compound & symmetry & case & method & result & measured \\
\hline
Y6Ta12ON23 & Cm & - & r²SCAN+rVV10+SOC & density of states within about 0.4 eV of the Fermi level 0.170 states/eV per atom & - \\
La2CrAl3 & P63/mmc & substitutional tungsten impurity at the chromium site (WCr), 1/6 substitution & vdW-DF2 & density of states within about 0.4 eV of the Fermi level 0.729 states/eV per atom; spin polarisation near the Fermi level -12.81 %; net spin moment of the cell 12.47 μB; largest spin moment on one atom 2.787 μB & - \\
Pt5NiGeSi2 & C2 & - & DFT (LDA) & density of states within about 0.4 eV of the Fermi level 0.334 states/eV per atom & - \\
manganese aluminum & P4/mmm & substitutional lead impurity at the aluminum site (PbAl), 1/16 substitution & BEEF-vdW & density of states within about 0.4 eV of the Fermi level 0.576 states/eV per atom; spin polarisation near the Fermi level -41.48 %; net spin moment of the cell 36.9 μB; largest spin moment on one atom 2.354 μB & - \\
α-EuB3O6 & - & - & PBEsol+SOC & density of states within about 0.4 eV of the Fermi level 0.651 states/eV per atom; largest spin moment on one atom 5.984 μB; largest orbital moment on one atom, in size 1.280 μB & - \\
AgCu2Zn3 & P4/mmm & neutral Cu vacancy, 24-atom cell & DFT-r2SCAN & density of states within about 0.4 eV of the Fermi level 0.251 states/eV per atom & - \\
Magnéli phase Ti6O11 & P-1 & - & OFR2 & density of states within about 0.4 eV of the Fermi level 0.473 states/eV per atom; spin polarisation near the Fermi level 41.94 %; largest spin moment on one atom 0.455 μB & - \\
Pt2CuAl & P4/mmm & substitutional scandium impurity at the platinum site (ScPt), 1/16 substitution & r²SCAN+SOC & density of states within about 0.4 eV of the Fermi level 0.279 states/eV per atom & - \\
Ti2Ir2Co2ZnGa & P-4m2 & - & DFT-r2SCAN & density of states within about 0.4 eV of the Fermi level 0.349 states/eV per atom; spin polarisation near the Fermi level 49.99 %; largest spin moment on one atom 1.114 μB & - \\
Ca2YCu4Ge4 & C2/m & substitutional hafnium impurity at the calcium site (HfCa), 1/6 substitution & HSE12s & density of states within about 0.4 eV of the Fermi level 0.287 states/eV per atom & - \\
RuNi4Si10 & C2/m & - & r²SCAN-L & density of states within about 0.4 eV of the Fermi level 0.260 states/eV per atom & - \\
L10 FePt & P4/mmm & - & DFT-PBEsol & density of states within about 0.4 eV of the Fermi level 0.782 states/eV per atom; spin polarisation near the Fermi level -28.94 %; largest spin moment on one atom 2.925 μB & ordered moment 2.8 μB (for Fe, by neutron diffraction, on a bulk sample) \\
Y2Hf3Zn2 & R3m & - & DFT-PBEsol & density of states within about 0.4 eV of the Fermi level 0.699 states/eV per atom & - \\
YPt2Ni3 & P6/mmm & - & DFT-r2SCAN & density of states within about 0.4 eV of the Fermi level 0.784 states/eV per atom & - \\
BaLa3Ag4 & P4/mmm & substitutional magnesium impurity at the silver site (MgAg), 1/16 substitution & DFT-r2SCAN & density of states within about 0.4 eV of the Fermi level 0.892 states/eV per atom & - \\
Pt3Pd4Au & C2/m & neutral Au-on-Pd antisite (next to 3 Au, 4 Pd and 5 Pt), 32-atom cell & r²SCAN+SOC & density of states within about 0.4 eV of the Fermi level 1.273 states/eV per atom & - \\